r2SCAN meta-GGA gives Pb7O7BBr3 (space group C2/c) a lattice constant a of 16.481 Å, a lattice constant b of 8.952 Å, a lattice constant c of 21.544 Å and a cell angle β of 98.19 degrees. LC-ωPBE predicts that rock-salt BaSe (space group Fm-3m) (on the r2SCAN+rVV10 structure) has a calculated band gap of 7.41 eV. When it is measured, the band gap is 3.42 eV (NaCl type, single crystal, 2 K, indirect, X conduction band to Gamma valence band). DFT (PBE) predicts that HfCs2F6 (space group P-3m1) has a highest phonon at Γ with LO-TO splitting of 555 cm⁻¹. PBE+D3 predicts that Ba3V2O8 (space group R-3m) has a lattice constant a of 5.790 Å and a lattice constant c of 21.294 Å. In experiments on it, a = 5.762, c = 21.287 Å (diffraction). PBE0 gives PtPr (space group Pnma) a volume of 24.7 Å³/atom. r2SCAN meta-GGA predicts that double perovskite NbGdBa2O6 (space group I4/m) has a formation energy of -3.35 eV/atom. B3LYP gives hausmannite (Mn3O4) (geometry optimized at the r²SCAN+U level) a calculated least direct gap of 3.06 eV. HSE06+D3 predicts that Cs2W3O12Te (space group P63) (remark: of the electrons alone, at long wavelengths) has a refractive index of 1.98 and a birefringence of 0.123.